C6N4S2Cl2 (P21/c): theory against experiment

Volume
- calculated, r²SCAN+rVV10: 14.94 Å³/atom
- calculated, r²SCAN+D3(BJ): 15.24 Å³/atom
- calculated, rVV10: 15.12 Å³/atom
- calculated, HSE06+D3: 16.24 Å³/atom
- calculated, r²SCAN+D3(BJ)-ATM: 15.38 Å³/atom
- expt.: 15.53 Å³/atom (293 K, diffraction)